First-principles data

Within MACE-MPA-0 (machine-learned potential), NbCoAl2 in I-4m2 is found to have an atomic volume of 14.7 Å3/atom.
NiMnVSi in F-43m, no. 216 (at 16 GPa) was studied in PBE, where its atomic volume equals 10.9 Å3/atom.
ordered Ba<sub>0.5</sub>Ca<sub>0.5</sub>ZrO<sub>3</sub> in Fm-3m, no. 225 was studied in PBEsol, where its atomic volume equals 14.3 Å3/atom.
ordered Ge<sub>0.375</sub>Si<sub>0.625</sub> in P3m1, no. 156 (-2% equibiaxial strain in (0001)) was studied in MACE-MPA-0 (machine-learned potential), where its atomic volume equals 20.9 Å3/atom.
ordered Si<sub>0.25</sub>Ge<sub>0.75</sub>O<sub>2</sub> in Immm, no. 71 (-3% equibiaxial strain in (001)) was studied in rigid-ion Morse (force field), where its atomic volume equals 8.8 Å3/atom.
Sc<sub>2</sub>CdTe<sub>4</sub> in I-4, no. 82 (uniaxial strain ∥ [001]: -4.5%) was studied in PBE, where its atomic volume equals 37.6 Å3/atom.
ZnMg<sub>6</sub>O<sub>7</sub> in R-3m, no. 166 was studied in PBE, where its atomic volume equals 9.7 Å3/atom.
Within SevenNet-0 (machine-learned potential), Li<sub>6</sub>NBr<sub>3</sub> in Fm-3m, no. 225 (at 12 GPa) is found to have an atomic volume of 14.0 Å3/atom. As measured, Li6NBr3 (Fm-3m) at ambient pressure has a volume of 17.59 Å³/atom (diffraction).
Zn<sub>3</sub>CaO<sub>4</sub> in Amm2, no. 38 (+1% equibiaxial strain in (010)) was studied in rigid-ion Morse (force field), where its atomic volume equals 13.9 Å3/atom.
Within r2SCAN, Ag in R-3m is found to have an atomic volume of 17.3 Å3/atom. In the lab, Ag (Fm-3m) shows a volume of 16.87 Å³/atom (diffraction).
Within PET-OMAD-S (machine-learned potential), ordered Ga<sub>0.5</sub>In<sub>0.5</sub>As<sub>0.5</sub>Sb<sub>0.5</sub> in C2/m, no. 12 (at 6 GPa) is found to have an atomic volume of 20.7 Å3/atom.
Within PBE, Sn<sub>2</sub>Pb<sub>3</sub>S<sub>2</sub>Se<sub>3</sub> in R-3m, no. 166 (+1% equibiaxial strain in (10-10)) is found to have an atomic volume of 28.3 Å3/atom.
Within WC, Sn<sub>4</sub>Au<sub>2</sub>NiCo in C2/m, no. 12 is found to have an atomic volume of 19.4 Å3/atom.
ZrTiO4 in P-4m2 was studied in MACE-MPA-0 (machine-learned potential), where its atomic volume equals 11.1 Å3/atom.
Within vdW-DF2, AlC in P6<sub>3</sub>/mmc, no. 194 is found to have an atomic volume of 12.5 Å3/atom.
silver gallium ditelluride in I-42d, no. 122 was studied in PBE, where its atomic volume equals 31.5 Å3/atom. When it is measured, the volume is 29.51 Å³/atom (diffraction).
Within PBE+D3(BJ), ZB indium monophosphide (-3% equibiaxial strain in (001)) is found to have an atomic volume of 25.0 Å3/atom. Experimentally, unstrained InP (F-43m) has a volume of 25.03 Å³/atom (diffraction).
ordered Ga<sub>0.5</sub>Al<sub>0.5</sub>N in Cm, no. 8 (uniaxial strain ∥ [010]: +1%) was studied in MACE-MPA-0+D3(BJ) (machine-learned potential), where its atomic volume equals 11.0 Å3/atom.
ZrNbSr<sub>2</sub>O<sub>6</sub> in I4/m, no. 87 was studied in PBEsol, where its atomic volume equals 13.3 Å3/atom.
MnCoO<sub>3</sub> in R-3, no. 148 was studied in PET-OMat-S (machine-learned potential), where its atomic volume equals 10.1 Å3/atom.
LaFe4Sb12 in Im-3 was studied in SevenNet-0 (machine-learned potential), where its atomic volume equals 22.9 Å3/atom.
Within PBE, HfS2 in Fd-3m (-2% biaxial strain in the (111) plane) is found to have an atomic volume of 22.5 Å3/atom.
In<sub>6</sub>P<sub>5</sub>As in P3m1, no. 156 was studied in PBEsol+D3, where its atomic volume equals 25.3 Å3/atom.
CrVW<sub>2</sub>N<sub>4</sub> in Pmm2, no. 25 (uniaxial strain ∥ [100]: +1%) was studied in PBE, where its atomic volume equals 9.5 Å3/atom.